First-principles data

Task: estimate the PBE+D3(BJ) result for Fe substituting for W in WMoS2Se2 (P3m1) (1 in 4).
Answer: calculated occupied-unoccupied gap 0.016 eV

Q: What does r2SCAN+D4 give for a 2D sheet of InS (indium sulfide) (C2/m, monoclinic) (1 monolayer)?
A: The calculated smallest direct gap is 2.668 eV.
As measured, bulk InS (orthorhombic, Pnnm) has a smallest direct gap of 2.58 eV (single crystal, 10 K, optical absorption).

Q: What does PET-OMat-S (machine-learned potential) give for the (100) face of BaCoNiAs<sub>2</sub> (barium cobalt nickel arsenide) (I-4m2, tetragonal) (8.1 Å thick layer)?
A: The surface energy σ is 0.59 J m-2.

Task: estimate the LDA result for the (110) surface of zinc-blende CdS (F-43m) (12.5 Å film).
Answer: calculated bandgap energy 1.33 eV
Experimentally, bulk CdS (sphalerite, F-43m) has a band gap of 2.42 eV (298 K).

Q: What does PET-OMat-S (machine-learned potential) give for Cr3Si-type Nb<sub>3</sub>Si?
A: The E<sub>form</sub> is -0.35 eV atom⁻¹.

Q: What does PBE give for the (100) face of Ni<sub>2</sub>GaSb (nickel gallium antimonide) (Pmn2<sub>1</sub>, orthorhombic) (5.5 Å thick layer) (remark: doubtful: it includes the strain energy of another functional's geometry)?
A: The surface energy σ is 1.10 J m-2.

Q: What does revPBE give for a neutral selenium vacancy (site 1 of 3) in Mo1 S1 Se3 W1 (P3m1, trigonal) (vs. pure elements, 24 atoms/cell) (remark: doubtful: it includes the strain energy of another functional's geometry)?
A: The E<sub>f</sub> is 2.28 eV.

Q: What does r2SCAN give for C40 NbSi2 (P6222)?
A: The mean atomic volume is 14.5 Å³/atom.
As measured, it has a volume of 14.60 Å³/atom (diffraction).

Task: estimate the rigid-ion Morse (force field) result for Ge1 Li2 O3 (Cmc2<sub>1</sub>, orthorhombic).
Answer: mean atomic volume 11.0 Å³/atom
Experiment gives it a volume of 10.66 Å³/atom (diffraction).

Task: estimate the r2SCAN result for a neutral copper interstitial in WO<sub>3</sub> (tungsten oxide) (P4/nmm, tetragonal) (supercell of 32 atoms, under oxygen-rich conditions).
Answer: E<sub>f</sub> 1.33 eV

Task: estimate the MACE-MPA-0 (machine-learned potential) result for a (110)-oriented rock-salt LuS surface (5.6 Å thick layer).
Answer: surface energy σ 0.86 J m-2

Task: estimate the EAM (force field) result for the (110) face of AlCu intermetallic (P4/mmm, tetragonal) (4.0 Å thick layer).
Answer: surface energy σ 1.32 J m-2

Q: What does PET-OMAD-S (machine-learned potential) give for the (11-20) surface of SrPtAs (P63/mmc) (4.3 Å film)?
A: The surface energy σ is 0.83 J m-2.

Task: estimate the HSE06@PBE result for Si (C2/m, monoclinic).
Answer: calculated bandgap energy 0.75 eV
In the lab, Si (cubic, Fd-3m) shows a band gap of 1.09 eV (300 K).

Task: estimate the PBE result for a neutral cobalt vacancy (site 2 of 2) in TaCo<sub>2</sub> intermetallic (R-3m, rhombohedral) (+1% biaxial strain in the (111) plane, 24-atom supercell) (remark: doubtful).
Answer: total spin magnetic moment of the cell 0.152 μ_B

Q: What does r2SCAN give for a neutral tin-on-germanium antisite in Ge1 Si5 Sn2 (P-42m, tetragonal) (32-atom supercell)?
A: The mean outward displacement of first-shell atoms from the defect site is 0.141 angstrom and the maximum displacement of a host atom from its unrelaxed position is 0.142 angstrom.